Computed values

HSE06 gives BiInS3 (P21/m) a calculated band gap of 1.96 eV. In the lab, BiInS3 (Pnma) shows a band gap of 1.3 eV (film, 500 nm, optical absorption).

an optimally tuned hybrid with spin-orbit coupling gives Ba2Ta2O7 (Cmcm) a calculated band gap of 4.97 eV.

HSE06 gives ordered Mg0.25Zn0.75Se (I-42m) a calculated band gap of 2.68 eV.

DD-RSH-CAM with spin-orbit coupling gives perovskite CdHfO3 a calculated band gap of 4.97 eV.

HSE06 predicts that beta-AgAlO2 has a calculated band gap of 2.37 eV. Experimentally, AgAlO2 (Pna21) has a band gap of 2.8 eV (powder).

r2SCAN gives Ni1 Np1 Ru1 (Imma) a calculated band gap of 0.00 eV.

an optimally tuned hybrid gives SrNdInO4 (I4mm) (remark: 4f levels left out) a calculated band gap of 4.84 eV.

HSE06 predicts that CuAlGeSe4 (I-4) has a calculated band gap of 2.02 eV. In experiments on CuAlGeSe4 (tetragonal), the band gap is 2.25 eV.

HSEsol gives Al5 As3 S3 (Cm) a calculated band gap of 2.32 eV.

HSE06 predicts that Br1 Ca2 P1 (R-3m) has a calculated band gap of 2.30 eV.

HSE06 gives Ca4 Se5 Zn1 (R3m) a calculated band gap of 2.51 eV.

r²SCANh predicts that rock-salt YN (Fm-3m) has a calculated band gap of 1.14 eV. When it is measured, the band gap is 1.5 eV.

HSE06 predicts that Ge1 Se4 Zn2 (I-4) has a calculated band gap of 2.02 eV.

DD-RSH-CAM with spin-orbit coupling predicts that NaCl-type BaPo has a calculated band gap of 1.60 eV.

r2SCAN gives Ba1 O6 Te1 Ti1 (P312) a calculated band gap of 2.96 eV.

HSE06 predicts that NdAsO4 (P21/c) (remark: 4f levels left out) has a calculated band gap of 6.23 eV.

HSE06 predicts that Ga1 O3 Ti1 (P-31m) has a calculated band gap of 2.70 eV.

HSE06 gives Ag1 Cd1 Cu1 S4 Sn1 (I-4) a calculated band gap of 1.11 eV.

DD-r²SCANH with spin-orbit coupling gives CaZrTi2O7 (P-1) a calculated band gap of 5.17 eV.

HSE06+D3 gives In2 Te5 (C2/c) a calculated band gap of 1.21 eV.

r2SCAN predicts that C1 Hf1 Ti2 (Cmmm) has a calculated band gap of 0.00 eV.

HSE06 predicts that Cd1 Mg2 Se5 Zn2 (I-4m2) has a calculated band gap of 2.59 eV.

HSE06 predicts that As4 Rb2 Si1 Zn3 (C222) has a calculated band gap of 0.91 eV.

HSE06 predicts that alpha-Si3N4 (P31c) has a calculated band gap of 6.14 eV. Measurements on it find an optical gap of 5.6 eV (powder, diffuse reflectance edge).

r²SCAN+rVV10 predicts that Al2 Co3 Fe1 (P4/mmm) has a calculated band gap of 0.00 eV.

HSE06 predicts that Li3LuBr6 (C2) has a calculated band gap of 5.81 eV.

HSE06 gives F6 Hg3 S2 Si1 (P-3m1) a calculated band gap of 4.39 eV.

HSE06 predicts that Ga1 La1 Se2 (Pm) has a calculated band gap of 0.97 eV.

HSE06 gives Br6 Na3 Sc1 (P21/c) a calculated band gap of 4.64 eV.

r2SCAN gives Ga2 Sc1 (Imma) a calculated band gap of 0.00 eV.

revTPSS predicts that CaPd2Ga (P63/mmc) has a calculated band gap of 0.00 eV.

r2SCAN gives Ag1 As1 Ca1 (P-62m) (remark: without spin-orbit coupling) a calculated band gap of 0.00 eV.